First-principles data

According to LAK, RuCoNiAl3 (space group No. 99) (ε_biax = +1% in the (110) plane) has a density of states within about 0.2 eV of the Fermi energy of 0.323 states/eV per atom.

According to vdW-DF-C09, BI3 (space group P63/m) (at 6 GPa) has a computed Eg^dir of 1.744 eV.

According to DFT (PBEsol), MgCd4S5 (space group I-4m2) has an elastic stiffness c13 of 54.39 GPa, an elastic stiffness c33 of 71.96 GPa, an elastic stiffness c44 of 26.22 GPa, an isotropic Poisson ratio (VRH) of 0.368, a longitudinal wave velocity of the polycrystalline aggregate of 4.415 km s⁻¹ and a shear sound speed (polycrystalline) of 2.015 km s⁻¹.

According to DFT (PBEsol), Nb4V2CuAu3 (space group No. 38) (remark: doubtful: it relaxed to a cell whose proportions differ from the given one's by over 8%) has a shear sound speed (polycrystalline) of 2.114 km s⁻¹ and a Debye temperature from elastic constants of 282.3 K.

At the PBEsol0 level, Li2GaBSe4 (space group I-4) (on the lattice of Li2GaBS4) shows a computed Eg^dir of 3.405 eV.

At the HSE06 hybrid DFT level, MgTeO4 (space group No. 82) shows a computed E_gap of 5.07 eV.

At the MACE-MPA-0 (machine-learned potential) level, VInO2 (space group No. 166) shows a V/N of 13.7 Å³ per atom.

At the DFT (PBEsol) level, CGeSi8 (space group R3m) shows an elastic stiffness c33 of 224.0 GPa, an elastic stiffness c44 of 55.32 GPa, an isotropic Poisson ratio (VRH) of 0.255, an empirically estimated Vickers hardness of 8.534 GPa, a longitudinal wave velocity of the polycrystalline aggregate of 7.818 km s⁻¹ and a shear sound speed (polycrystalline) of 4.485 km s⁻¹.

At the WC level, Mg3La (space group Pm-3m) shows a density of states within about 0.2 eV of the Fermi energy of 1.126 states/eV per atom and an average Fermi velocity of 3.214 10⁵ m/s.

According to r2SCAN+D4, Na2LaBiS4 (space group No. 10) (uniaxially strained by +1.5% along [100]) (remark: without LO-TO splitting) has an ω_max(Γ) of 266 cm-1.

According to r2SCAN meta-GGA, MgZrSb (space group No. 129) has a V/N of 23.3 Å³ per atom.

As measured, NiWO4 (P2/c) has an optical gap of 3.0 eV (from a Tauc plot that assumes an indirect gap, at room temperature, by optical absorption, on a platelet of compacted powder). At the PBEsol0 level, wolframite NiWO4 (ε_biax = +1% in the (001) plane) (remark: not the ground state) shows a computed E_gap of 4.26 eV.